crystal, space group, case, lab value, functional, remark, result
AlGaIn2P4, No. 156, at 2 GPa, -, PET-MAD-S 1.6 (machine-learned potential), -, volume 22.4 Å³ per atom
Cs2F6RbRh, No. 148, -, -, SCAN+rVV10, doubtful, volume 19.2 Å³ per atom
magnesium sesquicarbide, No. 58, -, formation enthalpy 79.5 kJ/mol (quoted from the NIST-JANAF tables), PBEsol, -, energy of formation 0.18 eV per atom
HgSeTeZn, No. 156, +1.5% biaxial strain in the (001) plane, -, Stillinger-Weber (force field), -, "energy relative to the unstrained cell 3.114 meV/atom; mean in-plane stress, positive in tension 1.196 GPa"
LiRhSiTi, No. 216, -, -, PET-OMAD-S (machine-learned potential), -, energy of formation -0.79 eV per atom
marcasite-type nickel diselenide, No. 58, -, NiSe2 (Pa-3): volume 17.67 Å³/atom (diffraction), LDA, -, volume 16.9 Å³ per atom
Al6As5Sb, No. 156, +1.5% biaxial strain in the (0001) plane, -, r2SCAN, -, lattice constant a 4.133 Å; lattice constant c 19.84 Å; density 3.724 g/cm³; mean distance to the nearest neighbour 2.477 Å; shortest distance from Al to its first shell of neighbours 2.459 Å; longest distance from Al to its first shell of neighbours 2.662 Å
NbIrSn, F-43m, -, -, WC, -, calculated band gap 0.62 eV
AlHfNaO4, No. 82, -, -, r2SCAN, -, volume 16.1 Å³ per atom
Pt2CuAl, Pmmm, -, -, TM, -, density of states within about 0.2 eV of the Fermi level 0.240 states/eV per atom; mean Fermi velocity 8.376 10⁵ m/s
Ag2Ti, No. 191, -, -, PBEsol, -, volume 16.5 Å³ per atom
AgC2Cs, No. 123, -, -, r2SCAN, -, mean electron mass 0.48 electron masses
Sc2RuPd, Fm-3m, -, -, vdW-DF, -, density of states within about 0.2 eV of the Fermi level 0.397 states/eV per atom; mean Fermi velocity 4.686 10⁵ m/s
M'-YTaO4, P2/c, -, -, HSE06+BSE, -, binding energy of the lowest direct exciton 1.141 eV; refractive index at 589 nm with excitons 2.187
ZrTaFe2, P4/mmm, -, -, HSE06, doubtful, spin polarisation near the Fermi level -29.10 %
Bi5Se12Ti2, No. 12, -, -, MACE-MPA-0 (machine-learned potential), -, energy of formation -0.54 eV per atom
Al2As5Ga2In, No. 119, -1.5% uniaxial strain along [110], -, HSE06, -, mean transverse strain 0.488 %
C5GeSi6, No. 157, +4.5% shear strain between [1-100] and [0001], -, r2SCAN, -, lowest optical phonon at the zone centre (negative if imaginary) 191.3 cm⁻¹
CaPb2S3SrTe, No. 6, -, -, PET-OMat-S (machine-learned potential), -, volume 29.1 Å³ per atom
F2La2O6SeTe, No. 1, -, -, PBEsol, -, hole mass (harmonic mean over directions) 1.984 m_e; shear modulus (Hill average) 15.28 GPa; Young's modulus (Hill average) 38.71 GPa; highest zone-centre vibration of the computed cell 808.2 cm⁻¹; energy of mixing from LaSeO3F and LaTeO3F in the P-1 structure 0.835 meV/atom; Poisson's ratio (Hill average) 0.267
CoTa3W2, No. 123, -, -, r2SCAN, -, lowest optical phonon at the zone centre (negative if imaginary) 68.12 cm⁻¹
ZrRhSb, F-43m, -, -, PBEsol, -, calculated smallest direct gap 2.095 eV
magnesium cyanamide, No. 166, -, -, LDA, -, volume 10.4 Å³ per atom
Al3Cu3NbTa, No. 99, -, -, HSEsol, -, lowest optical phonon at the zone centre (negative if imaginary) 114.7 cm⁻¹